Calculations on Na2AgP in Cmcm with HSEsol yield a calculated band gap of 1.2 eV.

With r2SCAN meta-GGA, we obtain for triclinic Li<sub>3</sub>AuCl<sub>4</sub> in P-1, No. 2 a calculated band gap of 2.8 eV.

Calculations on LuOCl in C2/m with DD-r2SCANH with spin-orbit coupling yield a calculated band gap of 7.9 eV.

With HSE06 hybrid DFT, we obtain for spinel CdGa<sub>2</sub>O<sub>4</sub> in Fd-3m, No. 227 a calculated band gap of 3.4 eV. Experiment gives it a band gap of 3.5 eV (powder, diffuse reflectance).

Calculations on rhombohedral LiLa<sub>2</sub>RuO<sub>6</sub> in R-3, No. 148 with r2SCAN meta-GGA yield a calculated band gap of 1.3 eV.

Calculations on FeOsF6 in P-1 with r2SCAN+U yield a calculated band gap of 0.7 eV.

With DD-RSH-CAM with spin-orbit coupling, we obtain for cubic Cs<sub>2</sub>KP in F-43m, No. 216 a calculated band gap of 2.1 eV.

Calculations on monoclinic LiMgF<sub>3</sub> in C2/m, No. 12 with r2SCAN0 yield a calculated band gap of 11.3 eV.

Calculations on orthorhombic MoN in Cmce, No. 64 (without spin polarization) with r2SCAN meta-GGA yield a calculated band gap of 0.0 eV. Experimentally, MoN (P63mc) has a band gap of 0 eV (a metal, no gap).

Calculations on Cs3Au3As2 in R-3m with DFT (PBE) yield a calculated band gap of 1.3 eV.

Calculations on monoclinic La<sub>2</sub>Os<sub>2</sub>Zn in C2/c, No. 15 with r2SCAN meta-GGA yield a calculated band gap of 0.0 eV.

With r2SCAN meta-GGA, we obtain for monoclinic SrLu<sub>2</sub>O<sub>4</sub> in P2/m, No. 10 a calculated band gap of 3.2 eV.

With r2SCAN+U, we obtain for CoVF8 in C2/c a calculated band gap of 2.5 eV.

Calculations on Cd3Hf2O7 in Cmc21 with HSE06 hybrid DFT yield a calculated band gap of 3.5 eV.

Calculations on cubic KBaP in F-43m, No. 216 with HSE06 hybrid DFT yield a calculated band gap of 1.8 eV.

Calculations on rhombohedral BaSr(CO<sub>3</sub>)<sub>2</sub> in R-3c, No. 167 with DD-r2SCANH with spin-orbit coupling yield a calculated band gap of 8.6 eV.

Calculations on tetragonal HfPd in P4/mmm, No. 123 with r2SCAN meta-GGA yield a calculated band gap of 0.0 eV.

With r2SCAN meta-GGA, we obtain for orthorhombic ErRe<sub>2</sub>Si<sub>2</sub> in Pmmn, No. 59 (remark: 4f levels left out) a calculated band gap of 0.0 eV.

With r2SCAN+rVV10, we obtain for rhombohedral Sc<sub>2</sub>CS in R-3m, No. 166 a calculated band gap of 0.0 eV.

With HSE06 hybrid DFT, we obtain for SrGa2Se4 in I-4 a calculated band gap of 3.1 eV.

With HSE06 hybrid DFT, we obtain for trigonal Sr<sub>3</sub>MgNb<sub>2</sub>O<sub>9</sub> in P-3m1, No. 164 a calculated band gap of 4.2 eV.

Calculations on trigonal Na<sub>3</sub>BrCl<sub>2</sub> in P-3m1, No. 164 with HSE06 hybrid DFT yield a calculated band gap of 5.5 eV.

Calculations on rhombohedral CsTaF<sub>6</sub> in R-3, No. 148 with HSE06 hybrid DFT yield a calculated band gap of 8.6 eV.

With DD-RSH-CAM with spin-orbit coupling, we obtain for tetragonal CsSnBrCl<sub>2</sub> in P4/mmm, No. 123 a calculated band gap of 1.0 eV. In experiments on CsSnBrCl2 (alloy, Pm-3m), the band gap is 2.42 eV (diffuse reflectance).